How well do first-principles methods describe β-NbPd3?

Volume. Measurements give 15.06 Å³/atom (diffraction). Calculations give 15.28 Å³/atom with r2SCAN.